Simulation summary

DFT-HSE06 predicts that monoclinic CrPuO₆ [C2, No. 5] has a computed band gap of 3.0 eV.
DFT-r2SCAN predicts that tetragonal Au₂CuAl [P4/mmm, No. 123] has a mean Bader charge (Au) of -1.10 e, a mean Bader charge (Cu) of 0.33 e and a mean Bader charge (Al) of 1.87 e.
DFT-r2SCAN gives rhombohedral LaYAl₆ [R3m, No. 160] an electrons per atom (filled shells, Al 3p) of 2.1 and a band centre from the Fermi level (filled shells, Al 3p) of -2.99 eV.
DFT-HSE06 gives rhombohedral Ca₂CdNpO₆ [R3, No. 146] a computed least direct gap of 3.93 eV.
r2SCAN+rVV10 gives monoclinic CH₄EuNaO₇P₂ [P2₁/c, No. 14] a mean Bader charge (Na) of 0.90 e, a mean Bader charge (Eu) of 2.23 e, a mean Bader charge (H) of 0.35 e, a mean Bader charge (C) of -1.37 e, a mean Bader charge (P) of 3.68 e and a mean Bader charge (O) of -1.50 e.
DFT-r2SCAN gives hexagonal YbGaAl [P6₃/mmc, No. 194] a nearest neighbours (Ga–Al) of 2.56 Å and a nearest neighbours (Yb–Al) of 3.13 Å.
DFT-HSE06 gives Li3CuNp2Se6 [C2/m] a computed least direct gap of 1.57 eV.
DFT-HSE06 gives trigonal BaVMo₂O₈ [P-3m1, No. 164] a sizes of the largest moments within atomic spheres (V) of 2.05 μB.
DFT-r2SCAN gives monoclinic Cs₂HgPu₃O₁₂ [C2/m, No. 12] an energy above hull of 46 meV/atom, a cohesive energy of 4.74 eV/atom, a density of 7.08 g/cm³ and a formation energy with spin-orbit coupling of -2.297 eV/atom.
DFT-r2SCAN gives tetragonal Tm₂Ni₂Sn [P4/mbm, No. 127] a mean Bader basin volume (Tm) of 15.2 Å³, a mean Bader basin volume (Ni) of 18.2 Å³ and a mean Bader basin volume (Sn) of 27.0 Å³.
DFT-r2SCAN predicts that monoclinic PbGaNbO₅ [C2/c, No. 15] has a mean Bader charge (Pb) of 1.49 e, a mean Bader charge (Ga) of 1.95 e, a mean Bader charge (Nb) of 2.91 e and a mean Bader charge (O) of -1.27 e.
DFT-r2SCAN predicts that orthorhombic AuSn [Fddd, No. 70] has a field gradient Vzz (Sn) of 5.40 ×10²¹ V/m² and a field gradient's asymmetry (Sn) of 0.52.
DFT-r2SCAN gives YbAg [Pm-3m] a permittivity at 633 nm (ε1) of -4.5 and a permittivity at 633 nm (ε2) of 7.8.
DFT-r2SCAN gives trigonal La₂ON [P-3m1, No. 164] a unscreened plasma energy of free electrons of 3.35 eV, a least unscreened plasma energy over polarisations of 2.74 eV, a lowest plasmon of 1.65 eV, an interband onset of 2.05 eV, a width of clear window above plasmon of 0.40 eV and a sunlight absorbed by an opaque piece of 67 %.
DFT-r2SCAN predicts that orthorhombic Ba₃CuGa₄ [Pmmn, No. 59] has a mean Bader charge (Ba) of 1.16 e, a mean Bader charge (Cu) of -0.54 e and a mean Bader charge (Ga) of -0.73 e.
DFT-r2SCAN gives monoclinic calcium magnesium metasilicate [C2/c, No. 15] a volume of 12 Å³ per atom. Experiment gives it a volume of 10.98 Å³/atom (diffraction).
DFT-HSE06 gives TbAsO4 [I41/amd] (remark: 4f levels left out) a computed least direct gap of 6.08 eV.
DFT-r2SCAN gives tetragonal Yb₂CdGe₂ [P4/mbm, No. 127] an electrons per atom (filled shells, Ge 4s) of 1.3, a band centre from the Fermi level (filled shells, Ge 4s) of -8.56 eV, an electrons per atom (filled shells, Ge 4p) of 3.0 and a band centre from the Fermi level (filled shells, Ge 4p) of -2.52 eV.
DFT-r2SCAN gives triclinic AmSi₂O₂N₂ [P1, No. 1] a magnetisation of 0.90 T.
r2SCAN+rVV10 gives trigonal Ta₃Se₄S₂ [P3m1, No. 156] a states at Fermi level with spin-orbit coupling of 0.49 per eV per atom.
DFT-r2SCAN predicts that Ba2AgZn4Si3 [P-4m2] has a colour CIELAB (L*) of 78, a colour CIELAB (a*) of -2, a colour CIELAB (b*) of 0.00 and a colour CIELAB (C*) of 2.
DFT-r2SCAN predicts that orthorhombic Ba₂InGaO₅ [Cmc2₁, No. 36] has an electron effective mass of 0.37 electron masses.
DFT-r2SCAN gives Ag6In [R-3] a resistivity times mean free path along worst axis of 10.6 ×10⁻¹⁶ Ω m².
r2SCAN+U+rVV10 predicts that triclinic Co(N₂H₅)₂(SO₄)₂ [P-1, No. 2] has a largest spin moment within a sphere of 2.64 μB.